Computed values

r²SCAN predicts that Pt3Cd7 in Im-3m (keeping the Pt3In7 lattice) has a calculated bandgap energy of 0.00 eV.
SCAN predicts that Al2AsSb in P-4m2 (on the lattice of Ga2AsSb) has a calculated bandgap energy of 1.41 eV.
GGA-PBE gives ditantalum pentoxide in Cm (uniaxially strained by +1.6% along [001]) a calculated bandgap energy of 3.01 eV. As measured, unstrained Ta2O5 (phase not stated) has a band gap of 3.85 eV (crystalline).
AM05 gives Ta2NbWO8 in C2/m (+2.4% biaxial strain in the (001) plane) a calculated bandgap energy of 0.00 eV.
HSE06 predicts that Al5As2Sb3 in I-4m2 (under biaxial strain of +1.5% in the (001) plane) has a calculated bandgap energy of 1.40 eV.
PBE+D3 gives Cu6AlGa in Pmm2 (pressure: 10 GPa) a calculated bandgap energy of 0.00 eV.
HSE06@PBE gives SnGeSb2TeSe4 in Cm (remark: doubtful: the step to a band edge, which was taken from another method's bands, may not hold here) a calculated bandgap energy of 0.21 eV.
revPBE predicts that TaW2Mo3C6 in P3m1 has a calculated bandgap energy of 0.00 eV.
HSE06@PBE gives gamma-Ge3N4 in Fd-3m a calculated bandgap energy of 3.11 eV.
GGA-PBE predicts that In2GeSnO7 in Cm has a calculated bandgap energy of 1.62 eV.
LDA gives an ultrathin sheet of CdPb3O4 (under an in-plane biaxial strain of +2.4%) a calculated bandgap energy of 1.46 eV.
HSE06 gives TlCu3HfSe4 in P-43m a calculated bandgap energy of 2.59 eV.
GGA-PBEsol gives Hg4PbSiP4 in Amm2 (keeping the Au4PbSiP4 lattice) a calculated bandgap energy of 0.00 eV.
LDA predicts that HgZn6O7 in C2/m has a calculated bandgap energy of 0.34 eV.
HSE06@PBE gives CdZnS2 in Pm (+1.5% biaxial strain in the (001) plane) a calculated bandgap energy of 2.39 eV.
GGA-PBEsol predicts that Sn2SeTe in P4/mmm (under biaxial strain of +2.25% in the (100) plane) has a calculated bandgap energy of 0.00 eV.
GGA-PBEsol predicts that VFeC in P3m1 (+1.6% uniaxial strain along [0001], other dimensions held) has a calculated bandgap energy of 0.00 eV.
GGA-PBE gives Sr2GaVO6 in Fm-3m a calculated bandgap energy of 1.38 eV.
GGA-PBEsol predicts that PbSiGe2 in P-4m2 (uniaxially strained by +0.5% along [110]) has a calculated bandgap energy of 0.00 eV.
GGA-PBE gives Sc2In2AlGaN6 in Pm (under biaxial strain of -1% in the (010) plane) a calculated bandgap energy of 1.58 eV.
GW (G0W0 from LDA) gives Al3P2As in P3m1 (uniaxially strained by -1.2% along [0001]) a calculated bandgap energy of 1.90 eV.
GGA-PBE predicts that Ta4Ru2C3N3 in P-62m (ε_biax = +3% in the (10-10) plane, all other strains zero) has a calculated bandgap energy of 0.00 eV.
GFN1-xTB (tight binding) predicts that HfTi3O8 in Pmmm (uniaxially strained by +1.6% along [010]) has a calculated bandgap energy of 1.34 eV.
GW (G0W0 from PBE) predicts that β-disodium disulfide in P6_3/mmc (pressure: 4 GPa) has a calculated bandgap energy of 2.97 eV.
r²SCAN gives W2MoCrN4 in P-3m1 (remark: doubtful) a calculated bandgap energy of 0.00 eV.
GW (G0W0 from PBE) predicts that ZrPtSi in F-43m has a calculated bandgap energy of 1.77 eV.
PBE+D4 predicts that aluminium orthophosphate in P2_1 (under biaxial strain of +1.5% in the (010) plane) has a calculated bandgap energy of 5.41 eV. Measurements on unstrained AlPO4 (phase not stated) find an optical gap of 8.1 eV.
PBEsol0 gives In2PAs in P-4m2 a calculated bandgap energy of 1.03 eV.
GW (G0W0 from LDA) predicts that SiGe in P3m1 (under biaxial strain of +1% in the (10-10) plane) has a calculated bandgap energy of 0.55 eV. In the lab, Si0.5Ge0.5 (alloy, amorphous) shows an optical gap of 1.45 eV (film, hydrogenated a-Si,Ge:H, about 50 at.% Ge, glow discharge, Tauc plot).
LAK gives Ge5SiN8 in I-4 a calculated bandgap energy of 3.27 eV.
optB86b-vdW predicts that Ru2GeSi in P2_1 (uniaxially strained by +0.8% along [010]) (remark: doubtful: the gap is so narrow that the bands may be crossed or inverted) has a calculated bandgap energy of 0.11 eV. Experiment gives unstrained RuSi0.5Ge0.5 (alloy, P213) a band gap of 0.2 eV (electrical transport).
GGA-PBE gives RuNiAl2 in P4/mmm (under biaxial strain of -2% in the (110) plane) a calculated bandgap energy of 0.00 eV.